Computed values

BaMo2O6 (space group P2/m) by the learned potential PET-MAD, at its own relaxed structure and not DFT's → volume in a learned potential, at its own relaxed structure 14.26 Å³ per atom, formation energy in a learned potential, at its own relaxed structures -2.391 eV per atom, energy above rivals in a learned potential, at its own relaxed structures 157 meV per atom
SrAlS2 (space group P-1) by the learned potential PET-MAD, at its own relaxed structure and not DFT's → volume in a learned potential, at its own relaxed structure 26.92 Å³ per atom, formation energy in a learned potential, at its own relaxed structures -1.675 eV per atom, energy above rivals in a learned potential, at its own relaxed structures 148 meV per atom
Ag2PtZrO5 (space group I4) by the learned potential PET-MAD, at its own relaxed structure and not DFT's → volume in a learned potential, at its own relaxed structure 13.60 Å³ per atom, formation energy in a learned potential, at its own relaxed structures -1.346 eV per atom, energy above rivals in a learned potential, at its own relaxed structures 178 meV per atom
Bi2O3 (space group Pbcn, #60) by the learned potential PET-MAD, at its own relaxed structure and not DFT's → volume in a learned potential, at its own relaxed structure 17.60 Å³ per atom, formation energy in a learned potential, at its own relaxed structures -1.277 eV per atom, energy above rivals in a learned potential, at its own relaxed structures 6 meV per atom [experiment: Bi2O3 (P-421c): volume 16.91 Å³/atom (diffraction); Bi2O3 (monoclinic, P21/c): formation enthalpy -574 kJ/mol (298 K)]
Bi2Pd3S6 (space group P-3m1, #164) by the learned potential PET-MAD, at its own relaxed structure and not DFT's → volume in a learned potential, at its own relaxed structure 22.58 Å³ per atom, formation energy in a learned potential, at its own relaxed structures -0.360 eV per atom, energy above rivals in a learned potential, at its own relaxed structures 94 meV per atom
ScInO3 (space group P63/mmc, #194) by the learned potential PET-MAD, at its own relaxed structure and not DFT's → volume in a learned potential, at its own relaxed structure 12.78 Å³ per atom, formation energy in a learned potential, at its own relaxed structures -2.782 eV per atom, energy above rivals in a learned potential, at its own relaxed structures 84 meV per atom
CuGa (space group C2/m, #12) by the learned potential PET-MAD, at its own relaxed structure and not DFT's → volume in a learned potential, at its own relaxed structure 14.16 Å³ per atom, formation energy in a learned potential, at its own relaxed structures -0.113 eV per atom, energy above rivals in a learned potential, at its own relaxed structures -1 meV per atom
MnAl2 (space group P6222) by the learned potential PET-OMATPES, at its own relaxed structure and not DFT's → volume in a learned potential, at its own relaxed structure 14.13 Å³ per atom, formation energy in a learned potential, at its own relaxed structures -0.213 eV per atom, energy above rivals in a learned potential, at its own relaxed structures 79 meV per atom
SrNbO2 (space group P-3m1, #164) by the learned potential PET-MAD, at its own relaxed structure and not DFT's → volume in a learned potential, at its own relaxed structure 15.87 Å³ per atom, formation energy in a learned potential, at its own relaxed structures -2.183 eV per atom, energy above rivals in a learned potential, at its own relaxed structures 518 meV per atom
MgGeP2 (space group Pmc21, #26) by the learned potential PET-MAD, at its own relaxed structure and not DFT's → volume in a learned potential, at its own relaxed structure 22.27 Å³ per atom, formation energy in a learned potential, at its own relaxed structures -0.368 eV per atom, energy above rivals in a learned potential, at its own relaxed structures 34 meV per atom
YSi6 (space group Cmcm, #63) by the learned potential PET-MAD, at its own relaxed structure and not DFT's → volume in a learned potential, at its own relaxed structure 18.02 Å³ per atom, formation energy in a learned potential, at its own relaxed structures -0.010 eV per atom, energy above rivals in a learned potential, at its own relaxed structures 266 meV per atom
HfNi2N (space group P-1) by the learned potential PET-OMATPES, at its own relaxed structure and not DFT's → volume in a learned potential, at its own relaxed structure 11.33 Å³ per atom, formation energy in a learned potential, at its own relaxed structures -0.907 eV per atom, energy above rivals in a learned potential, at its own relaxed structures 80 meV per atom
Sc2C3 (space group I4/mmm, #139) by the learned potential PET-MAD, at its own relaxed structure and not DFT's → volume in a learned potential, at its own relaxed structure 11.38 Å³ per atom, formation energy in a learned potential, at its own relaxed structures -0.469 eV per atom, energy above rivals in a learned potential, at its own relaxed structures 57 meV per atom
Li2Zn3P2H2 (space group P1, #1) by the learned potential PET-MAD, at its own relaxed structure and not DFT's → volume in a learned potential, at its own relaxed structure 16.01 Å³ per atom, formation energy in a learned potential, at its own relaxed structures -0.405 eV per atom, energy above rivals in a learned potential, at its own relaxed structures 41 meV per atom
In2Mo2O9 (space group P321) by the learned potential PET-OMATPES, at its own relaxed structure and not DFT's → volume in a learned potential, at its own relaxed structure 15.18 Å³ per atom, formation energy in a learned potential, at its own relaxed structures -1.891 eV per atom, energy above rivals in a learned potential, at its own relaxed structures 112 meV per atom
Ta2MoN4 (space group Pmma, #51) by the learned potential PET-MAD, at its own relaxed structure and not DFT's → volume in a learned potential, at its own relaxed structure 11.04 Å³ per atom, formation energy in a learned potential, at its own relaxed structures -0.992 eV per atom, energy above rivals in a learned potential, at its own relaxed structures 75 meV per atom
Sr4C3S2 (space group Cmcm, #63) by the learned potential PET-MAD, at its own relaxed structure and not DFT's → volume in a learned potential, at its own relaxed structure 23.70 Å³ per atom, formation energy in a learned potential, at its own relaxed structures -1.123 eV per atom, energy above rivals in a learned potential, at its own relaxed structures 84 meV per atom
Sc6Ir2B (space group P2/m, #10) by the learned potential PET-MAD, at its own relaxed structure and not DFT's → volume in a learned potential, at its own relaxed structure 18.59 Å³ per atom, formation energy in a learned potential, at its own relaxed structures -0.588 eV per atom, energy above rivals in a learned potential, at its own relaxed structures 190 meV per atom
Hf2Ga2N (space group P321, #150) by the learned potential PET-MAD, at its own relaxed structure and not DFT's → volume in a learned potential, at its own relaxed structure 15.08 Å³ per atom, formation energy in a learned potential, at its own relaxed structures -0.919 eV per atom, energy above rivals in a learned potential, at its own relaxed structures 131 meV per atom
EuHf2Sb2 (space group I4/mmm, #139) by the learned potential PET-OMATPES, at its own relaxed structure and not DFT's → volume in a learned potential, at its own relaxed structure 26.46 Å³ per atom, formation energy in a learned potential, at its own relaxed structures -0.641 eV per atom, energy above rivals in a learned potential, at its own relaxed structures 185 meV per atom
monoclinic Y2O3 (space group C2/m, #12) by the learned potential PET-MAD, at its own relaxed structure and not DFT's → volume in a learned potential, at its own relaxed structure 13.77 Å³ per atom, formation energy in a learned potential, at its own relaxed structures -3.857 eV per atom, energy above rivals in a learned potential, at its own relaxed structures 37 meV per atom [experiment: Y2O3 (Ia-3): volume 14.90 Å³/atom (295 K, diffraction), formation enthalpy -1905.3 kJ/mol (298 K)]
SrGeN2 (space group Pca21, #29) by the learned potential PET-MAD, at its own relaxed structure and not DFT's → volume in a learned potential, at its own relaxed structure 14.86 Å³ per atom, formation energy in a learned potential, at its own relaxed structures -0.715 eV per atom, energy above rivals in a learned potential, at its own relaxed structures 28 meV per atom
Ga (space group R-3m, #166) by the learned potential PET-MAD, at its own relaxed structure and not DFT's → volume in a learned potential, at its own relaxed structure 19.09 Å³ per atom, formation energy in a learned potential, at its own relaxed structures 0.064 eV per atom, energy above rivals in a learned potential, at its own relaxed structures 64 meV per atom [experiment: Ga (Cmcm): volume 18.63 Å³/atom (220 K, diffraction)]
BaSr3Pt5 (space group Cm, #8) by the learned potential PET-MAD, at its own relaxed structure and not DFT's → volume in a learned potential, at its own relaxed structure 25.93 Å³ per atom, formation energy in a learned potential, at its own relaxed structures -0.816 eV per atom, energy above rivals in a learned potential, at its own relaxed structures 109 meV per atom
Pt2As (space group P63/mmc, #194) by the learned potential PET-MAD, at its own relaxed structure and not DFT's → volume in a learned potential, at its own relaxed structure 17.17 Å³ per atom, formation energy in a learned potential, at its own relaxed structures -0.152 eV per atom, energy above rivals in a learned potential, at its own relaxed structures 171 meV per atom
InAlO3 (space group P63/mmc, #194) by the learned potential PET-MAD, at its own relaxed structure and not DFT's → volume in a learned potential, at its own relaxed structure 10.87 Å³ per atom, formation energy in a learned potential, at its own relaxed structures -2.553 eV per atom, energy above rivals in a learned potential, at its own relaxed structures 27 meV per atom
Ti3N4 (space group P4122, #91) by the learned potential PET-MAD, at its own relaxed structure and not DFT's → volume in a learned potential, at its own relaxed structure 10.68 Å³ per atom, formation energy in a learned potential, at its own relaxed structures -1.607 eV per atom, energy above rivals in a learned potential, at its own relaxed structures 106 meV per atom
NbZnAlSi (space group I-4m2, #119) by the learned potential PET-MAD, at its own relaxed structure and not DFT's → volume in a learned potential, at its own relaxed structure 14.63 Å³ per atom, formation energy in a learned potential, at its own relaxed structures -0.310 eV per atom, energy above rivals in a learned potential, at its own relaxed structures 95 meV per atom
NbPSe (space group P4/nmm, #129) by the learned potential PET-MAD, at its own relaxed structure and not DFT's → volume in a learned potential, at its own relaxed structure 18.47 Å³ per atom, formation energy in a learned potential, at its own relaxed structures -0.713 eV per atom, energy above rivals in a learned potential, at its own relaxed structures 163 meV per atom [experiment: NbPSe (Immm): volume 17.15 Å³/atom (diffraction)]
CoAgSnGe2 (space group P1) by the learned potential PET-OMATPES, at its own relaxed structure and not DFT's → volume in a learned potential, at its own relaxed structure 19.70 Å³ per atom, formation energy in a learned potential, at its own relaxed structures 0.048 eV per atom, energy above rivals in a learned potential, at its own relaxed structures 90 meV per atom
W2O5 (space group C2/c, #15) by the learned potential PET-MAD, at its own relaxed structure and not DFT's → volume in a learned potential, at its own relaxed structure 11.74 Å³ per atom, formation energy in a learned potential, at its own relaxed structures -2.205 eV per atom, energy above rivals in a learned potential, at its own relaxed structures 50 meV per atom [experiment: W2O5 (phase not stated): formation enthalpy -1410 kJ/mol, or -2.09 eV/atom (298 K)]
MoSe (space group R-3m, #166) by the learned potential PET-MAD, at its own relaxed structure and not DFT's → volume in a learned potential, at its own relaxed structure 19.39 Å³ per atom, formation energy in a learned potential, at its own relaxed structures -0.189 eV per atom, energy above rivals in a learned potential, at its own relaxed structures 377 meV per atom [experiment: Mo6Se6 (phase not stated): formation enthalpy -478.4 kJ/mol, or -0.4132 eV/atom (298 K, fluorine combustion calorimetry)]